crystal; space group; system; functional; result; expt.
cubic AlPt₂Sc; Fm-3m; -; DFT (r2SCAN); "mass density 11.98 g cm⁻³; formation energy ΔEcp relative to the most competing phases 80 meV per atom; E_coh 5.93 eV atom⁻¹; total density of states (TDOS) at EF 0.42 per eV per atom"; -
9R-SiC; -; (11-20) slab, against: water; HSE06, as a correction to r²SCAN+rVV10; "IP_HSE06 6.39 eV; E_vac − EC (HSE06) 3.19 eV"; "SiC (4H, P63mc): electron affinity = 3.1 eV; SiC (cubic, F-43m): ionisation energy = 7 eV (photoemission threshold)"
tetragonal GeS₂; I-42d; -; DFT (r2SCAN); r2SCAN high-frequency relative permittivity 1.80; -
trigonal Rh₁₂InSb₁₀Se₁₃; P3; -; r²SCAN+rVV10; net magnetization 0.00 μB/atom; -
rhombohedral MoPt₂P₇F₂₄; R3m; (0001) slab; r²SCAN+rVV10; γ_surf 0.13 J/m²; -
monoclinic MgCaSrTeO₆; Pc; (10-2) slab; DFT (r2SCAN); γ_surf 1.44 J/m²; -
hexagonal Zr₉N₁₀; P6₃/mmc; -; DFT (r2SCAN); bulk elastic modulus 234 GPa; -
orthorhombic NiSc₃; Pnma; (101) slab, no spin; DFT (r2SCAN); γ_surf 1.44 J/m²; -
Sc2TaS6; C2/m; -; r²SCAN+D4; mean atomic volume 20.8 Å3/atom; -
B2 AlCo; Pm-3m; -; DFT (r2SCAN); "maximum local moment m_max 0.59 μ_B; saturation magnetization 0.00 T; absolute DOS spin polarization at EF 0.00 %; energy change from FM to the most stable non-FM ordering -21 meV per magnetic atom"; -
orthorhombic Cu₂GeS₃; Cmc2₁; -; hybrid DFT (HSE06); calculated band gap 0.54 eV; Cu2GeS3 (Cc): band gap = 1.65 eV (powder, 295 K, quantum-efficiency edge)
orthorhombic BiBa₄LiTe₃; Pbcm; V_Te⁰ center, Te-rich; r²SCAN+rVV10; formation enthalpy 4.55 eV; -